{"compound": "Ba2SSe", "space_group": "R3m", "method": "BLYP", "mean atomic volume [Å³ per atom]": 36.9}
{"compound": "CuPt-ordered AlGaAs2", "space_group": "R3m, no. 160", "system": "biaxially strained by +0.75% in the (0001) plane", "method": "r²SCAN", "mean atomic volume [Å³ per atom]": 23.1}
{"compound": "L12 Fe3Pt", "space_group": "Pm-3m", "system": "+1.2% biaxial strain in the (110) plane", "measured": "unstrained Fe3Pt (Pm-3m): volume 12.97 Å³/atom (diffraction)", "method": "TM", "mean atomic volume [Å³ per atom]": 12.7}
{"compound": "La4Lu3ScO12", "space_group": "P-1", "method": "r²SCAN", "mean atomic volume [Å³ per atom]": 14.3}
{"compound": "rhombohedral Al2In2P3As", "space_group": "R3m, no. 160", "system": "uniaxially strained by -1% along [0001]", "method": "mBEEF", "mean atomic volume [Å³ per atom]": 23.4}
{"compound": "triclinic AuSI", "space_group": "P-1, no. 2", "method": "optB88-vdW", "mean atomic volume [Å³ per atom]": 29.6}
{"compound": "MoRu2Ni", "space_group": "P4/mmm", "method": "HSE03", "mean atomic volume [Å³ per atom]": 13.0}
{"compound": "trigonal MoTaS3Te", "space_group": "P3m1, no. 156", "system": "biaxially strained by -1% in the (0001) plane", "method": "r²SCAN+D3(BJ)", "mean atomic volume [Å³ per atom]": 20.0}
{"compound": "orthorhombic SnSr2O3Se", "space_group": "Ama2, no. 40", "method": "GGA-PBEsol", "mean atomic volume [Å³ per atom]": 20.2}
{"compound": "tetragonal ZnTi4", "space_group": "I4/mmm, no. 139", "system": "biaxially strained by +2.4% in the (100) plane", "method": "GGA-PBEsol", "mean atomic volume [Å³ per atom]": 16.4}
{"compound": "rhombohedral MgB2GeO6", "space_group": "R-3, no. 148", "method": "r²SCAN", "mean atomic volume [Å³ per atom]": 8.7}
{"compound": "monoclinic SnCdCu2SeTe3", "space_group": "Cm, no. 8", "system": "uniaxially strained by +3% along [010]", "method": "MACE-MPA-0 (machine-learned potential)", "mean atomic volume [Å³ per atom]": 30.0}
{"compound": "rhombohedral ThOHI", "space_group": "R-3m, no. 166", "method": "LDA", "mean atomic volume [Å³ per atom]": 18.8}
{"compound": "triclinic PN2F5", "space_group": "P1, no. 1", "method": "SevenNet-l3i5+D3(BJ) (machine-learned potential)", "remark": "doubtful: it relaxed to a cell whose proportions differ from the given one's by over 8%", "mean atomic volume [Å³ per atom]": 17.6}
{"compound": "tetragonal AlIn2", "space_group": "P4/mmm, no. 123", "method": "MACE-MPA-0 (machine-learned potential)", "mean atomic volume [Å³ per atom]": 24.8}
{"compound": "orthorhombic AlGaNAs", "space_group": "Pmn21, no. 31", "method": "GGA-PBEsol", "mean atomic volume [Å³ per atom]": 15.5}
{"compound": "tetragonal InAg2Au", "space_group": "I-4m2, no. 119", "method": "optB88-vdW", "mean atomic volume [Å³ per atom]": 18.9}
{"compound": "WMo5Al2", "space_group": "P-4m2", "method": "SOGGA11", "mean atomic volume [Å³ per atom]": 15.2}
{"compound": "AgGaSTe", "space_group": "Cc", "method": "MACE-MPA-0+D3(BJ) (machine-learned potential)", "mean atomic volume [Å³ per atom]": 25.4}
{"compound": "tetragonal Ni4Nb4SiGe3", "space_group": "I4mm, no. 107", "method": "SevenNet-0 (machine-learned potential)", "mean atomic volume [Å³ per atom]": 14.4}
{"compound": "monoclinic Ba2SiSe5", "space_group": "Cm, no. 8", "method": "LDA", "mean atomic volume [Å³ per atom]": 28.6}
{"compound": "tetragonal CdZnPt8Co2", "space_group": "I4/mmm, no. 139", "system": "under 5 GPa", "method": "r²SCAN", "mean atomic volume [Å³ per atom]": 14.4}
{"compound": "monoclinic Zr2HfC", "space_group": "C2/c, no. 15", "method": "r²SCAN", "mean atomic volume [Å³ per atom]": 18.9}
{"compound": "tetragonal Ni3Sb", "space_group": "I4/mmm, no. 139", "measured": "Ni3Sb (Pmmn): volume 13.02 Å³/atom (diffraction)", "method": "r²SCAN+rVV10", "mean atomic volume [Å³ per atom]": 12.4}
{"compound": "triclinic Au2BaSiS3Se", "space_group": "P1, no. 1", "method": "r²SCAN", "mean atomic volume [Å³ per atom]": 25.6}
{"compound": "rhombohedral ZrMgO3", "space_group": "R-3, no. 148", "method": "rigid-ion Morse (force field)", "mean atomic volume [Å³ per atom]": 12.0}
{"compound": "hexagonal FeRuBaS6", "space_group": "P-6m2, no. 187", "method": "LDA", "mean atomic volume [Å³ per atom]": 21.0}
{"compound": "trigonal Te", "space_group": "P3121, no. 152", "measured": "volume 33.77 Å³/atom (diffraction)", "method": "r²SCAN", "mean atomic volume [Å³ per atom]": 36.4}
{"compound": "trigonal Ga6Sb5N", "space_group": "P31m, no. 157", "method": "PET-OMAD-S (machine-learned potential)", "mean atomic volume [Å³ per atom]": 24.6}
{"compound": "MoCl6", "space_group": "P-31m", "system": "at 0.5 GPa", "method": "LDA", "mean atomic volume [Å³ per atom]": 21.3}
{"compound": "monoclinic Ni2CuPt3Nb6", "space_group": "C2/m, no. 12", "system": "under 20 GPa", "method": "r²SCAN+SOC", "mean atomic volume [Å³ per atom]": 14.1}
{"compound": "cubic AuK3CsCl3", "space_group": "Pm-3m, no. 221", "system": "biaxially strained by +1.5% in the (111) plane", "method": "GGA-PBEsol", "mean atomic volume [Å³ per atom]": 35.7}